Simulation summary

monoclinic TcW3As8 [#12] | r2SCAN | calculated energy gap: 0.00 eV
trigonal Hf12CsB27 [#164] | r2SCAN | calculated energy gap: 0.00 eV
tetragonal Be3MgTe4 [#121] | HSE06 | calculated energy gap: 2.76 eV
monoclinic InZn15Cd16NTe31 [#8] | HSEsol | calculated energy gap: 1.36 eV
trigonal RhGa9In9Cu17O36 [#156] | r2SCANh | calculated energy gap: 0.84 eV
GaAl(BO3)2 [R-3] | HSE06 | calculated energy gap: 7.02 eV
BiCuO2 [C2/c] | DD-RSH-CAM with spin-orbit coupling | calculated energy gap: 2.76 eV
Na3BiO4 [P2/c] | QSGW | calculated energy gap: 4.63 eV [experiment: band gap 2.61 eV (monoclinic, powder)]
cubic Al4Ga9Cs3As10 [#200] | HSE06 | calculated energy gap: 0.08 eV
orthorhombic Cr2AgF7 [#74] | HSE06 | calculated energy gap: 3.25 eV
triclinic V7Li2Si4S16 [#1] | HSE06 | calculated energy gap: 2.64 eV
monoclinic Pb3Ge2O10 [#12] | HSE06 | calculated energy gap: 0.88 eV
tetragonal Sn2YO3Cl [#129] | HSE06 | calculated energy gap: 2.44 eV
triclinic GaInCs2F6 [#1] | r2SCAN | calculated energy gap: 4.32 eV
rhombohedral hafnium dioxide [#148] | HSE06 | calculated energy gap: 6.14 eV [experiment: HfO2 (phase not stated): band gap 5.65 eV (indirect)]
monoclinic TaBiSrBaO6 [#7] | HSE06 | calculated energy gap: 3.75 eV
monoclinic Cr2GeO5 [#15] | r2SCAN | calculated energy gap: 2.42 eV
monoclinic Sn2Hf2Sr6Ba2O14SeS [#5] | HSE06 | calculated energy gap: 4.15 eV
orthorhombic Sc2SeS2 [#71] | HSE06 | calculated energy gap: 2.13 eV
tetragonal aluminium tantalate [#113] | HSE06 | calculated energy gap: 4.37 eV
Pb3Zr2TiO12 [P2/c] | DD-RSH-CAM with spin-orbit coupling | calculated energy gap: 4.01 eV
Zn2Ta2NF11 [P4/mmm] | HSE06 | calculated energy gap: 5.44 eV
orthorhombic yttrium monoaluminate [#57] | r2SCAN | calculated energy gap: 5.92 eV
Sm2O2(CO3) [Cmcm] | HSE06 (remark: 4f levels left out) | calculated energy gap: 5.80 eV